First-principles data

- AgSb2Sn (space group Cmmm, no. 65): mBEEF ΔH_f 0.07 eV atom⁻¹
- Al4GaInN3P3 (space group Cm, no. 8): HSE06 density ρ 3.757 g/cc, average nearest-neighbour interatomic distance 2.044 Å, a-axis length 18.52 Å, unit-cell edge length b 3.549 Å, cell length c 5.749 Å, angle between the a and c axes of the conventional cell 90.09 °
- SSc2Si (space group R-3m, no. 166): r²SCAN (remark: without LO-TO splitting) highest-frequency Γ mode without LO–TO splitting 376 1/cm
- ScAl2 (space group P6/mmm): r²SCAN cell volume per atom 18.3 Å³/atom
- ordered AlP0.25As0.75 (space group P-4m2, no. 115): r2SCAN-L reciprocal of the direction-averaged inverse hole effective mass 0.298 m_e
- BaBiISr (space group R3m, no. 160): LDA electron effective mass m* 0.33 m_e
- Ba2AlTaO6 (space group Fm-3m): SevenNet-l3i5 (machine-learned potential) polycrystalline longitudinal sound velocity 6.211 km s⁻¹, isotropic aggregate V_S 3.497 km s⁻¹, elastic Debye temperature θ_D 491.7 K
- Hf3P4ScTi4 (space group I4mm, no. 107): MACE-MPA-0 (machine-learned potential) frequency of the lowest Γ-point optical mode (negative values denote imaginary frequencies) 93.84 1/cm
- LuRu2Ga2B (space group P4/mmm): SevenNet-l3i5 (machine-learned potential) (remark: without LO-TO splitting) highest-frequency Γ mode without LO–TO splitting 410 1/cm
- S3SnSr2 (space group C2/c, no. 15): optB86b-vdW (remark: doubtful: it includes the strain energy of another functional's geometry) ΔH_f -1.76 eV atom⁻¹
- C3N6Y2 (space group C2/m, no. 12): MN12-SX calculated bandgap energy 3.33 eV
- CrSi2 (space group Fddd, no. 70): GAM elastic Debye temperature θ_D 912.2 K [lab value: CrSi2 (P6222): Debye temperature 793 K (single crystal, from elastic constants, from the single-crystal elastic constants of Nakamura)]
- chalcopyrite AuInTe2: MACE-MPA-0 (machine-learned potential) cell volume per atom 34.3 Å³/atom
- MoP4TaTi2 (space group Pmm2, no. 25): PBEsol frequency of the lowest Γ-point optical mode (negative values denote imaginary frequencies) 80.18 1/cm
- F8InPd2 (space group C2/m, no. 12), -0.5% uniaxial strain along [010]: LDA calculated bandgap energy 0.00 eV
- Y2Si3 (space group Fdd2): PBEsol resistivity ρ at 300 K 47.8 uOhm cm
- Y3TaN4 (space group Cmmm), on the lattice of Sc3TaN4: PBEsol calculated bandgap energy 0.00 eV
- As2Ni2Sr (space group I4/mmm, no. 139), +1.5% biaxial strain in the (100) plane: OFR2 cell volume per atom 18.0 Å³/atom
- AuCuMgY (space group F-43m, no. 216): PET-OMat-S (machine-learned potential) cell volume per atom 19.7 Å³/atom
- Br6RbV (space group C2/m, no. 12): r²SCAN cell volume per atom 34.4 Å³/atom
- AgAsBa4 (space group P2/m, no. 10): r2SCAN+D3(BJ) density of states N(E) averaged over approximately E_F ± 0.2 eV 0.865 states/eV per atom
- NbMo3S4Se2Te2 (space group P3m1): r2SCAN+D3(BJ) cell volume per atom 20.5 Å³/atom
- WC-type HfS, +2.4% biaxial strain in the (11-20) plane: MS2 density of states N(E) averaged over approximately E_F ± 0.2 eV 0.049 states/eV per atom, strain energy 17.49 meV atom⁻¹, average in-plane stress (tensile positive) 7.232 GPa
- MoCrB2 (space group Amm2): HSE06 density of states N(E) averaged over approximately E_F ± 0.2 eV 0.369 states/eV per atom, Fermi velocity averaged over the Fermi surface 5.703 10⁵ m/s
- Ag4Sb2Sr (space group R-3m, no. 166): HSE06 cell volume per atom 23.8 Å³/atom [lab value: volume 23.19 Å³/atom (295 K, diffraction)]
- orthorhombic Cu2GeSe3 (space group Imm2, no. 44): PBEsol frequency of the lowest Γ-point optical mode (negative values denote imaginary frequencies) 51.68 1/cm, orientation-averaged phonon thermal conductivity at room temperature 6.518 W/m·K, directionally averaged lattice thermal conductivity at room temperature without isotope scattering 6.615 W/m·K [lab value: thermal conductivity 2.4 W/(m K) (polycrystal, 298 K)]
- Co5Nb (space group P-62m, no. 189): LDA (VWN) net magnetization 0.60 μB/atom
- α-O7V2Zn2 (space group C2/c, no. 15), -1.5% uniaxial strain along [001]: PBEsol cell volume per atom 13.2 Å³/atom [lab value: unstrained O7V2Zn2 (C2/m): volume 12.71 Å³/atom (diffraction)]
- AgCu8 (space group I4/mmm, no. 139), +1.6% biaxial strain in the (001) plane: r²SCAN (remark: doubtful) strain energy 2.103 meV atom⁻¹
- Al2InP3 (space group I-4m2, no. 119), +3% uniaxial strain along [001]: PET-OMat-S (machine-learned potential) cell volume per atom 22.8 Å³/atom
- Br2HK (space group R-3m, no. 166): HSE06 ΔH_f -1.12 eV atom⁻¹
- CuEuIrZn (space group R3m, no. 160): PBEsol+SOC net magnetization 1.69 μB/atom